DFT results

HSE06@PBE gives Ta₃SbO₁₀ [Pmm2, No. 25] a theoretical smallest direct gap of 3.473 eV. DFT-r2SCAN predicts that YSc₄N₅ [R3̄m, No. 166] has a theoretical smallest direct gap of 1.153 eV. DFT-PBEsol gives ordered Mg₀.₇₅Zn₀.₂₅O [Cmmm, No. 65] a theoretical smallest direct gap of 3.352 eV. HSE06@PBE gives Ca2Br3Cl [Pm] a theoretical smallest direct gap of 5.954 eV. PBE+U predicts that MgCd₅O₆ [Cm, No. 8] has a theoretical smallest direct gap of 0.151 eV. PBEsol0 predicts that K3As [P63/mmc] (on the lattice of K3P) has a theoretical smallest direct gap of 1.588 eV. GW (G₀W₀@PBEsol) predicts that cristobalite-type BPO4 [I-4] (+1% uniaxial strain along [100]) has a theoretical smallest direct gap of 10.77 eV. PW91 gives Ba₃ZrSn₂O₉ [P3̄m1, No. 164] a theoretical smallest direct gap of 2.608 eV. HSE06@PBE predicts that phenacite-type trigermanium tetranitride (under uniaxial strain of +1.5% in the [11̄00] direction) has a theoretical smallest direct gap of 3.538 eV. DFT (LDA) gives zinc chromite [I4₁/amd, No. 141] (biaxial ε∥ = +2.25%, (001) plane) a theoretical smallest direct gap of 1.024 eV. r²SCAN+rVV10 predicts that ordered Sn₀.₂₅Si₀.₇₅ [R3m, No. 160] has a theoretical smallest direct gap of 0.625 eV. DFT-r2SCAN gives ordered Hf₀.₇₅Ti₀.₂₅O₂ [P2/m, No. 10] (pressurized to 3 GPa) a theoretical smallest direct gap of 2.845 eV. As measured, unstrained SiC (3C, F-43m) has a smallest direct gap of 6.0 eV (298 K). DFT-HSE06 gives 3C-SiC [F-43m] (+2% biaxial strain in the (111) plane) a theoretical smallest direct gap of 5.547 eV. DFT-r2SCAN gives Sc3InN4 [C2/m] (at 6 GPa) a theoretical smallest direct gap of 1.754 eV. DFT (LDA) predicts that BAl2N3 [P3m1] has a theoretical smallest direct gap of 4.067 eV. HSE06@PBE predicts that Al₆Se₅S [Cm, No. 8] has a theoretical smallest direct gap of 2.067 eV. HSE06+D3(BJ) predicts that Zn₃InAlO₆ [R3m, No. 160] (under uniaxial strain of +2% in the [0001] direction) has a theoretical smallest direct gap of 2.989 eV. DFT-PBEsol gives ScAsSe₂Te [R3m, No. 160] (using the ScSbSe₂Te cell parameters) a theoretical smallest direct gap of 0.292 eV. rSCAN gives ScCl3 [P63/m] a theoretical smallest direct gap of 3.597 eV. DFT-PBE gives ordered Sc₀.₅Al₀.₅N [P3m1, No. 156] a theoretical smallest direct gap of 1.679 eV. GW (G₀W₀@PBE) gives ordered MoSe₁.₇₅Te₀.₂₅ [Pm, No. 6] ((001)-plane biaxial strain: +4.5%, cell clamped out of plane) a theoretical smallest direct gap of 1.194 eV. PBE+D3(BJ) predicts that SnCl4 [P2/c] (+0.8% biaxial strain in the (001) plane) has a theoretical smallest direct gap of 2.336 eV. DFT-PBE predicts that a sheet of GaSe has a theoretical smallest direct gap of 1.921 eV. GW (G₀W₀@PBE) predicts that GeSi₂ [P3m1, No. 156] has a theoretical smallest direct gap of 1.839 eV. As measured, CaF2 (Fm-3m) at ambient pressure has a smallest direct gap of 12.1 eV (far-UV reflectance). DFT-PBEsol gives cotunnite-type calcium difluoride (pressurized to 2.5 GPa) a theoretical smallest direct gap of 7.873 eV. DFT-r2SCAN gives CaPbTi₂O₆ [P4/mmm, No. 123] (pressurized to 2 GPa) a theoretical smallest direct gap of 1.925 eV. SCAN predicts that SnPbZrTiO₆ [Imm2, No. 44] (biaxial ε∥ = -2.4%, (001) plane) has a theoretical smallest direct gap of 2.606 eV. HSE03 gives YGaAl₆O₁₂ [P1, No. 1] (using the YInAl₆O₁₂ cell parameters) a theoretical smallest direct gap of 5.097 eV. DFT-PBEsol predicts that AgBiO₂ [R3̄m, No. 166] has a theoretical smallest direct gap of 2.001 eV. As measured, unstrained La2Ti2O7 (monoclinic perovskite, P21) has a band gap of 3.8 eV. HSEsol predicts that lanthanum dititanate pyrochlore (biaxial ε∥ = +3%, (110) plane) has a theoretical smallest direct gap of 4.161 eV. PBE+D3(BJ) predicts that a sheet of ordered Sb₂Se₁.₅Te₁.₅ (under an in-plane biaxial strain of +4.5%) has a theoretical smallest direct gap of 0.891 eV. In the lab, unstrained Te (P3121) shows a band gap of 0.32 eV (300 K, direct). GW (G₀W₀@PBE) gives trigonal tellurium [P3₁21, No. 152] (biaxial ε∥ = -1%, (0001) plane) a theoretical smallest direct gap of 0.398 eV.